triclinic GeO8Si2Sn in P1 ((001)-plane biaxial strain: +2.4%) was studied in PW91, where its cell volume per atom equals 15.4 A^3/atom.

Within PBE+D3(BJ), trigonal GeSSe3Sn in P3m1 is found to have an isotropic shear modulus μ (Hill approximation) of 20.59 GPa, a VRH Young's modulus of 52.06 GPa, a C11 of 115.2 GPa, a C12 of 34.86 GPa, a C13 of 17.23 GPa and a C33 of 32.09 GPa.

KLuHf2O6 in Pmm2 was studied in PBE, where its calculated band-gap energy equals 3.88 eV.

Within PBE+U, tetragonal CrLiO4Sb in P4_322 is found to have a net spin moment of 0.00 μ_B/atom.

hexagonal GaInSeTe in P-6m2 was studied in HSE06, where its calculated minimum direct band gap equals 0.966 eV.

Measurements on In0.5Ga0.5N (alloy, wurtzite, P63mc) find a band gap of 1.75 eV (film, 295 K, optical absorption). Within AM05, rhombohedral ordered In0.5Ga0.5N in R3m (remark: doubtful: the gap is so narrow that the bands may be crossed or inverted) is found to have a calculated minimum direct band gap of 0.053 eV.

Within PBEsol, cubic ordered Hf0.5Zr0.5Nb2 in F-43m is found to have a cell volume per atom of 19.3 A^3/atom.

Within PBEsol, CaPd2 in Fd-3m (on the lattice of BaPd2) is found to have a minimum optical phonon frequency ω_min at the Γ point (imaginary modes negative) of 69.61 cm^-1.

Measurements on unstrained HgSe (F-43m) find a volume of 28.15 Å³/atom (diffraction). zinc-blende HgSe ((001)-plane biaxial strain: +2.4%) was studied in Stillinger-Weber (force field), where its cell volume per atom equals 28.7 A^3/atom.

Measurements on Au (Fm-3m) at ambient pressure find a volume of 16.96 Å³/atom (diffraction). Within RPBE, Au (at p = 2.5 GPa) is found to have a cell volume per atom of 18.4 A^3/atom.

2H delafossite AlAuO2 was studied in SevenNet-0 (machine-learned potential), where its cell volume per atom equals 11.5 A^3/atom.

RbNa2MnO3 in Pnma was studied in r²SCAN, where its highest spin magnetic moment among all atomic sites equals 3.670 Bohr magnetons.

Within PBE, Ba2SrTi3O9 in P4mm (-0.8% biaxial strain in the (001) plane) is found to have a lattice parameter a of 3.941 Å, a c of 12.52 Å, a mass per unit volume of 5.552 g/cm³, an average nearest-neighbor distance of 2.074 Å, a shortest Sr–neighbor distance in the first coordination shell of 2.679 Å and a longest center-to-vertex distance in the Sr coordination polyhedron of 2.941 Å.

Within HSE06@PBE, antifluorite Li2Te (at p = 4 GPa) is found to have a calculated band-gap energy of 2.95 eV.

tetragonal AlInN4Sc2 in P4/mmm was studied in vdW-DF-cx, where its Θ_D (elastic) equals 746.8 K.

Within PBEsol+U, ilmenite-type GeO3Zn in R-3 (remark: doubtful: it includes the strain energy of another functional's geometry) is found to have an energy relative to the R3c phase of -63.60 meV/atom.

Within MACE-MPA-0 (machine-learned potential), orthorhombic ordered Sn0.5Si0.5O2 in Fmmm is found to have a minimum optical phonon frequency ω_min at the Γ point (imaginary modes negative) of -171.9 cm^-1.

Within rVV10, orthorhombic AlBGa2N4 in Pmm2 is found to have an average electron effective mass of 0.28 m₀.

trigonal ordered In0.75Ga0.25Se in P3m1 ((10-10)-plane biaxial strain: +2%) was studied in LDA (remark: doubtful: the gap is so narrow that the bands may be crossed or inverted), where its calculated minimum direct band gap equals 0.117 eV.

Within PET-MAD-S 1.6 (machine-learned potential), hexagonal AsCuF3Li4 in P6/mmm is found to have a minimum optical phonon frequency ω_min at the Γ point (imaginary modes negative) of 59.90 cm^-1.

cubic BaKNbO6Zr in F-43m ((001)-plane biaxial strain: -0.8%) was studied in PBEsol (remark: without LO-TO splitting), where its highest-frequency Γ mode without LO–TO splitting equals 855 cm^-1.

Within PBE+U, cubic FNTi in F-43m is found to have a minimum optical phonon frequency ω_min at the Γ point (imaginary modes negative) of 242.9 cm^-1.

Within PBEsol, MgCuSnGeO6 in R3 is found to have a net spin moment of 0.10 μ_B/atom.

Within MACE-MPA-0 (machine-learned potential), hexagonal B2Hf (+0.8% uniaxial deformation along [0001]) is found to have an energy relative to the unstrained structure of 0.698 meV/atom and a uniaxial normal stress (compression negative) of 2.755 GPa.